With PBEsol+DMFT, we obtain for Ge2HgNiY (No. 119) (+2.25% biaxial strain in the (001) plane) a largest lasting moment of a d shell in the paramagnet of 0.025 μB, a largest instantaneous moment of a d shell of 0.950 μB and a mass enhancement of the quasiparticles of 1.159.
Calculations on Au2Ca2PSb (No. 156) (at 1 GPa) with HSE06 hybrid DFT yield a density of states within about 0.2 eV of the Fermi level of 0.052 states/eV per atom.
Calculations on BaMoO4 (No. 11) with HSE06 hybrid DFT yield a volume of 17.7 Å³ per atom. Measurements on BaMoO4 (I41/a) find a volume of 16.67 Å³/atom (298 K, diffraction).
Calculations on CaN2Nb2O4Sr (No. 107) with DFT (PBEsol) yield a highest zone-centre vibration of the computed cell of 924.8 cm⁻¹.
Calculations on CdNZr2 (No. 166) with DFT-LDA yield a density of states within about 0.2 eV of the Fermi level of 0.541 states/eV per atom and a mean Fermi velocity of 3.884 10⁵ m/s.
Calculations on I4Na2Pb (No. 65) (-2.4% biaxial strain in the (001) plane) with r2SCAN meta-GGA (remark: without LO-TO splitting) yield a top optical phonon of 155 cm⁻¹.
Calculations on LiSe2Y (No. 123) (on the lattice of LiYS2) with HSE06 hybrid DFT yield a calculated smallest direct gap of 0.756 eV.
With DFT-LDA, we obtain for Ni3C (R-3c) (+2.4% biaxial strain in the (0001) plane) a volume of 9.4 Å³ per atom.